Simulation summary

1. scandium(III) nitride (ScN) (space group P-6m2, No. 187): rSCAN computed band gap 0.18 eV; vs measured: ScN (rock salt, Fm-3m): band gap = 1.2 eV (ARPES)
2. CdSSeTe4Zn5 (space group Cm, No. 8): LAK computed band gap 1.57 eV
3. Cd2Hg2SSe3 (space group Pm, No. 6): hybrid DFT (HSE06) computed band gap 0.76 eV
4. HfS2Se2Zr (space group Cm, No. 8), ε_[010] = +2%, uniaxial: HSE06+D3 computed band gap 1.36 eV
5. Ga5InP6 (space group P31m, No. 157), cell parameters taken from InGa5As6: DFT (LDA) computed band gap 0.41 eV
6. NiAs-type aluminum monophosphide, at 2 GPa: DFT (r2SCAN) computed band gap 0.00 eV; vs measured: AlP (phase not stated) at ambient pressure: band gap = 2.5 eV (rounded value)
7. zircon-type gadolinium(III) arsenate: hybrid DFT (HSE06) computed band gap 6.07 eV
8. Ba4GePb2SiZn4 (space group Imm2, No. 44): hybrid DFT (HSE06) computed band gap 0.00 eV
9. Cd2Ir (space group Fm-3m, No. 225): hybrid DFT (HSE06) computed band gap 0.00 eV
10. MgOSc3 (space group Pm-3m, No. 221): DFT (r2SCAN) computed band gap 0.00 eV
11. I4K2Se (space group I4/mmm, No. 139): hybrid DFT (HSE06) computed band gap 2.17 eV
12. Mg3HgSe4 (space group Cmmm): TPSSh computed band gap 0.47 eV
13. ordered Ga0.6Al0.4N (space group R3m, No. 160): DFT (r2SCAN) computed band gap 2.93 eV; vs measured: Ga0.6Al0.4N (alloy, wurtzite, P63mc): band gap = 4.22 eV (film, 295 K, optical transmission)
14. Hf2B (space group R3m): WC computed band gap 0.00 eV
15. Co2W (space group Fd-3m, No. 227): hybrid DFT (HSE06) computed band gap 0.00 eV
16. ordered Mg0.5Hg0.5Te (space group P-4m2, No. 115), ε_biax = -0.5% in the (001) plane: B3LYP+SOC computed band gap 1.23 eV